Computed values

* Ag2RuSc3 (P4/mmm), on the lattice of Sc3RuPt2: r2SCAN N(E) within ~0.2 eV of E_F 0.549 states/eV per atom, Drude ħω_p (rms average over x, y and z) 5.414 eV, Drude ħω_p (ab-plane component) 5.087 eV, intraband plasma frequency ω_p (E ∥ c) 6.014 eV, orientation-averaged ρλ product 9.830 10⁻¹⁶ Ω m², ρλ perpendicular to the c-axis 10.66 10⁻¹⁶ Ω m²
* Zr4CN3 (Amm2): AM05 N(E) within ~0.2 eV of E_F 0.649 states/eV per atom
* GeSn (Pmma): MS0 N(E) within ~0.2 eV of E_F 0.073 states/eV per atom
* Nb2P3 (P-6m2): rev-vdW-DF2 N(E) within ~0.2 eV of E_F 0.603 states/eV per atom
* Heusler Co2MnSb (Fm-3m), at 1.5 GPa: LDA N(E) within ~0.2 eV of E_F 1.007 states/eV per atom, mean Fermi velocity ⟨v_F⟩ 2.329 10⁵ m/s, spin polarisation of the electronic states near the Fermi level -52.64 %, maximum atom-resolved spin moment 3.266 μB
* infinite-layer LaNiO2: LDA (VWN) N(E) within ~0.2 eV of E_F 0.309 states/eV per atom, mean Fermi velocity ⟨v_F⟩ 4.903 10⁵ m/s, maximum atom-resolved spin moment 0.000 μB
* PtAgCu (I4mm), on the lattice of AuAgCu: r2SCAN N(E) within ~0.2 eV of E_F 0.360 states/eV per atom, mean Fermi velocity ⟨v_F⟩ 8.476 10⁵ m/s, Drude ħω_p (rms average over x, y and z) 6.745 eV, Drude ħω_p (ab-plane component) 7.085 eV, intraband plasma frequency ω_p (E ∥ c) 6.005 eV, orientation-averaged ρλ product 9.467 10⁻¹⁶ Ω m²
* AgPdRhTi (Pmmm): HSE12 N(E) within ~0.2 eV of E_F 0.141 states/eV per atom
* AgNiTi2 (P4/mmm), on the lattice of Sc2NiAg: BEEF-vdW N(E) within ~0.2 eV of E_F 1.444 states/eV per atom, mean Fermi velocity ⟨v_F⟩ 1.910 10⁵ m/s, spin polarisation of the electronic states near the Fermi level 30.84 %, maximum atom-resolved spin moment 0.790 μB
* Hf2W3 (R-3m): HSE06 N(E) within ~0.2 eV of E_F 0.697 states/eV per atom, VRH shear modulus G 72.25 GPa, isotropic Young's modulus in the Voigt–Reuss–Hill (VRH) scheme 194.0 GPa, elastic stiffness c11 294.3 GPa, elastic stiffness c12 152.0 GPa, elastic stiffness c13 155.2 GPa
* θ-Al2Cu (I4/mcm): PBEsol N(E) within ~0.2 eV of E_F 0.343 states/eV per atom, VRH shear modulus G 43.42 GPa, isotropic Young's modulus in the Voigt–Reuss–Hill (VRH) scheme 115.0 GPa, elastic stiffness c11 182.5 GPa, elastic stiffness c12 77.29 GPa, elastic stiffness c13 66.08 GPa; vs experiment: shear modulus 41.4 GPa (4.2 K, ultrasonic pulse-echo), Young's modulus 103 GPa
* Mg2GaAl2 (P2/m): r2SCAN+rVV10 N(E) within ~0.2 eV of E_F 0.364 states/eV per atom
* Ni2W (Immm): LDA N(E) within ~0.2 eV of E_F 0.588 states/eV per atom, mean Fermi velocity ⟨v_F⟩ 4.253 10⁵ m/s
* C4NbZr3 (Pmmm): HISS N(E) within ~0.2 eV of E_F 0.163 states/eV per atom
* Ca2FN2 (C2/c), +2% biaxial strain in the (001) plane: r2SCAN-L N(E) within ~0.2 eV of E_F 0.285 states/eV per atom
* Au2CuIn (P4/mmm): LDA N(E) within ~0.2 eV of E_F 0.290 states/eV per atom, mean Fermi velocity ⟨v_F⟩ 11.36 10⁵ m/s